We ran r²SCAN on WC-type NW and found that its highest mode slope is 3.7 cm-1/GPa, its highest mode Gruneisen parameter is 3.07, its least Gruneisen parameter of modes from 50 cm-1 is 1.91 and its bulk modulus is 399 GPa. Experiment gives NW (P-6m2) a bulk modulus of 342 GPa (powder, hydrostatic volume compression).

When SiY<sub>3</sub> [Pnma] is calculated with r²SCAN, the highest mode slope is 5.4 cm-1/GPa, the highest mode Gruneisen parameter is 1.07, the least Gruneisen parameter of modes from 50 cm-1 is -0.6 and the bulk modulus is 57 GPa.

We ran r²SCAN on V3Sb2 [C2/m] and found that its highest mode slope is 5.4 cm-1/GPa, its highest mode Gruneisen parameter is 1.18, its least Gruneisen parameter of modes from 50 cm-1 is -0.6 and its bulk modulus is 61 GPa.

When Ge<sub>2</sub>Th<sub>3</sub> [P4/mbm] is calculated with r²SCAN, the highest mode slope is 6.2 cm-1/GPa, the highest mode Gruneisen parameter is 3.13, the least Gruneisen parameter of modes from 50 cm-1 is -0.3 and the bulk modulus is 86 GPa.

We ran r²SCAN on SmZn<sub>12</sub> [I4/mmm] and found that its highest mode slope is 5.3 cm-1/GPa, its highest mode Gruneisen parameter is 1.92, its least Gruneisen parameter of modes from 50 cm-1 is 1.5 and its bulk modulus is 93 GPa.

We ran r²SCAN on beta-Cu<sub>2</sub>O<sub>7</sub>V<sub>2</sub> [C2/c] and found that its highest mode slope is 4.4 cm-1/GPa, its highest mode Gruneisen parameter is 0.31 and its bulk modulus is 69 GPa. When Cu2O7V2 (C2/c) is measured, the bulk modulus is 53.9 GPa (single crystal, single-crystal X-ray diffraction in helium).

We ran r²SCAN on AlBa<sub>2</sub>NdO<sub>5</sub> [P2<sub>1</sub>] and found that its highest mode slope is 9.9 cm-1/GPa, its highest mode Gruneisen parameter is 0.87, its least Gruneisen parameter of modes from 50 cm-1 is -1.15 and its bulk modulus is 66 GPa.

When As<sub>2</sub>SSc<sub>3</sub> [Immm] is calculated with r²SCAN, the highest mode slope is 6.5 cm-1/GPa, the highest mode Gruneisen parameter is 2.24, the least Gruneisen parameter of modes from 50 cm-1 is 0.0 and the bulk modulus is 95 GPa.

We ran r²SCAN on zinc-blende AlAs [F-43m] and found that its highest mode slope is 5.5 cm-1/GPa, its highest mode Gruneisen parameter is 1.17, its least Gruneisen parameter of modes from 50 cm-1 is 1.17 and its bulk modulus is 76 GPa. In experiments on it, the bulk modulus is 77 GPa (zincblende).

When α-GaO<sub>4</sub>P [P3<sub>1</sub>21] is calculated with r²SCAN, the highest mode slope is 1.7 cm-1/GPa, the highest mode Gruneisen parameter is 0.06, the least Gruneisen parameter of modes from 50 cm-1 is -0.3 and the bulk modulus is 41 GPa.

When HfOS [P2<sub>1</sub>3] is calculated with r²SCAN, the highest mode slope is 5.4 cm-1/GPa, the highest mode Gruneisen parameter is 1.37, the least Gruneisen parameter of modes from 50 cm-1 is -0.05 and the bulk modulus is 151 GPa.

We ran r²SCAN on La3CuSiS7 [P63] and found that its highest mode slope is 4.8 cm-1/GPa, its highest mode Gruneisen parameter is 0.58, its least Gruneisen parameter of modes from 50 cm-1 is 0.49 and its bulk modulus is 66 GPa.

We ran r²SCAN on Ga<sub>7</sub>Pt<sub>3</sub> [Im-3m] and found that its highest mode slope is 3.9 cm-1/GPa, its highest mode Gruneisen parameter is 2.11, its least Gruneisen parameter of modes from 50 cm-1 is -0.6 and its bulk modulus is 128 GPa.

When GeLi<sub>4</sub>O<sub>4</sub> [Cmcm] is calculated with r²SCAN, the highest mode slope is 6.4 cm-1/GPa, the highest mode Gruneisen parameter is 0.76, the least Gruneisen parameter of modes from 50 cm-1 is -0.1 and the bulk modulus is 91 GPa.

When Co<sub>2</sub>CrGa [Fm-3m] is calculated with r²SCAN, the highest mode slope is 2.2 cm-1/GPa, the highest mode Gruneisen parameter is 1.77, the least Gruneisen parameter of modes from 50 cm-1 is 1.77 and the bulk modulus is 215 GPa.

We ran r²SCAN+U on CaNi<sub>3</sub>O<sub>14</sub>P<sub>4</sub> [P2<sub>1</sub>/c] and found that its highest mode slope is 5.6 cm-1/GPa, its highest mode Gruneisen parameter is 0.50, its least Gruneisen parameter of modes from 50 cm-1 is 0.23 and its bulk modulus is 109 GPa.

When double perovskite MnNiO<sub>6</sub>Y<sub>2</sub> is calculated with r²SCAN+U, the highest mode slope is 5.2 cm-1/GPa, the highest mode Gruneisen parameter is 1.56, the least Gruneisen parameter of modes from 50 cm-1 is 0.83 and the bulk modulus is 194 GPa.

When CdMg<sub>2</sub>S<sub>4</sub>Zn [I-42m] is calculated with r²SCAN, the highest mode slope is 10.1 cm-1/GPa, the highest mode Gruneisen parameter is 1.87, the least Gruneisen parameter of modes from 50 cm-1 is -1.1 and the bulk modulus is 64 GPa.

We ran r²SCAN on V3PN [Cmcm] and found that its highest mode slope is 3.4 cm-1/GPa, its highest mode Gruneisen parameter is 1.23, its least Gruneisen parameter of modes from 50 cm-1 is 0.98 and its bulk modulus is 244 GPa.

We ran r²SCAN on CrVO4-type InPO4 [Cmcm] and found that its highest mode slope is 4.8 cm-1/GPa, its highest mode Gruneisen parameter is 0.39, its least Gruneisen parameter of modes from 50 cm-1 is -2.1 and its bulk modulus is 94 GPa. Measurements on it find a bulk modulus of 97 GPa (powder, synchrotron XRD in a diamond anvil cell).

We ran r²SCAN on HfP2 [Pnma] and found that its highest mode slope is 2.3 cm-1/GPa, its highest mode Gruneisen parameter is 0.78, its least Gruneisen parameter of modes from 50 cm-1 is 0.4 and its bulk modulus is 136 GPa.

We ran r²SCAN+rVV10 on AsNaSr [P-62m] and found that its highest mode slope is 7.0 cm-1/GPa, its highest mode Gruneisen parameter is 1.23, its least Gruneisen parameter of modes from 50 cm-1 is 0.9 and its bulk modulus is 39 GPa.

We ran r²SCAN on CdO<sub>2</sub>Zn [Pna2<sub>1</sub>] and found that its highest mode slope is 6.2 cm-1/GPa, its highest mode Gruneisen parameter is 1.48, its least Gruneisen parameter of modes from 50 cm-1 is -3.0 and its bulk modulus is 127 GPa.

When Bi<sub>2</sub>O<sub>2</sub>Se [C2/c] is calculated with r²SCAN+rVV10, the highest mode slope is 2.3 cm-1/GPa, the highest mode Gruneisen parameter is 0.26, the least Gruneisen parameter of modes from 50 cm-1 is -0.61 and the bulk modulus is 55 GPa.

We ran r²SCAN on AlMgNO [Pca2<sub>1</sub>] and found that its highest mode slope is 5.0 cm-1/GPa, its highest mode Gruneisen parameter is 1.04, its least Gruneisen parameter of modes from 50 cm-1 is -0.72 and its bulk modulus is 161 GPa.

We ran r²SCAN+U on Fe<sub>3</sub>O<sub>14</sub>SbSi<sub>2</sub>Sr<sub>3</sub> [P321] and found that its highest mode slope is 4.2 cm-1/GPa, its highest mode Gruneisen parameter is 0.43, its least Gruneisen parameter of modes from 50 cm-1 is -2.9 and its bulk modulus is 101 GPa.

We ran r²SCAN on GaHf<sub>5</sub>Sb<sub>3</sub> [P6<sub>3</sub>/mcm] and found that its highest mode slope is 2.6 cm-1/GPa, its highest mode Gruneisen parameter is 1.40, its least Gruneisen parameter of modes from 50 cm-1 is 1.1 and its bulk modulus is 128 GPa.

When La<sub>4</sub>Rh<sub>3</sub> [I-43d] is calculated with r²SCAN, the highest mode slope is 1.7 cm-1/GPa, the highest mode Gruneisen parameter is 0.80, the least Gruneisen parameter of modes from 50 cm-1 is 0.6 and the bulk modulus is 61 GPa.

When Cl<sub>7</sub>K<sub>3</sub>Mn<sub>2</sub> [I4/mmm] is calculated with r²SCAN+U+rVV10, the highest mode slope is 21.9 cm-1/GPa, the highest mode Gruneisen parameter is 2.39, the least Gruneisen parameter of modes from 50 cm-1 is 0.4 and the bulk modulus is 29 GPa.

When InPd<sub>3</sub> [Pm-3m] is calculated with r²SCAN, the highest mode slope is 3.3 cm-1/GPa, the highest mode Gruneisen parameter is 2.70, the least Gruneisen parameter of modes from 50 cm-1 is 2.7 and the bulk modulus is 160 GPa.

We ran r²SCAN on Co<sub>3</sub>Ni [P6<sub>3</sub>/mmc] and found that its highest mode slope is 2.9 cm-1/GPa, its highest mode Gruneisen parameter is 2.26, its least Gruneisen parameter of modes from 50 cm-1 is 1.5 and its bulk modulus is 229 GPa.